Calculated properties

With r2SCAN, we obtain for Ag2Al2S2SeTe (space group P1) a harmonic average of the effective mass of holes over crystal directions of 0.488 m0. With HISS, we obtain for Mg3S4Te2Zn3 (space group P3m1) an electron band mass of 0.23 m0. Calculations on AuCa2P2Pt (space group P-6m2) (+1.5% biaxial strain in the (001) plane) with optPBE-vdW yield an electronic density of states near the Fermi level (within about 0.2 eV) of 0.305 states/eV per atom, an energy relative to the unstrained structure of 2.866 meV per atom and a mean in-plane normal stress in the tension-positive convention of 1.536 GPa. Calculations on AuCoRh2 (space group I-4m2) with LDA yield a magnetic moment of 0.70 Bohr magnetons per atom. With rMS-RPBEl, we obtain for C40 VSi2 (space group P6222) an atomic volume of 12.7 A^3/atom. As measured, it has a volume of 12.82 Å³/atom (diffraction). Calculations on NiRhZn4 (space group I4/mmm) with HSE12s yield an atomic volume of 16.0 A^3/atom. Calculations on NiTiAl2 (space group P3m1) with PBEsol yield an atomic volume of 14.4 A^3/atom. Calculations on Be2Zn2SeS3 (space group C2) with r2SCAN yield a static dielectric constant of 8.2. With LDA, we obtain for RbLiMgS2 (space group I-4m2) (on the lattice of CsLiMgS2) a calculated smallest direct gap of 3.131 eV. With PBEsol, we obtain for Hf2InZr3 (space group P4/mmm) an ab-plane ρ × λ of 8.783 10⁻¹⁶ Ω m², a ρλ figure of merit for c-axis transport of 18.45 10⁻¹⁶ Ω m², a Poisson's ratio νH in the Hill approximation of 0.313, a longitudinal sound speed in the polycrystalline material of 4.073 km s⁻¹, a transverse elastic wave velocity in the polycrystal of 2.124 km s⁻¹ and a Debye temperature from elastic wave velocities of 253.0 K. Calculations on Bi2SbScSe2Te4 (space group Pm) with HSE06+D3(BJ) yield a highest phonon frequency at q = 0 for the cell used in the calculation of 239.4 cm⁻¹ and a mixing energy relative to ScSb3Se2Te4 and ScBi3Se2Te4 in the Pm structure of 2.565 meV per atom. With PBEsol, we obtain for SrZnW2O8 (space group I-4) a calculated smallest direct gap of 2.574 eV. Calculations on Pd5Tl (space group Cmmm) with HISS yield a calculated E_gap of 0.00 eV. Calculations on ZrSn2Se6 (space group C2/m) with vdW-DF2 yield a ΔHf of -0.59 eV/atom. With PBEsol, we obtain for ordered Sn0.75Ge0.25O2 (space group P-4m2) a calculated E_gap of 0.96 eV. Calculations on Ga2P3ScZr6 (space group C2/m) with r2SCAN+D3(BJ)-ATM yield an electronic density of states near the Fermi level (within about 0.4 eV) of 0.745 states/eV per atom.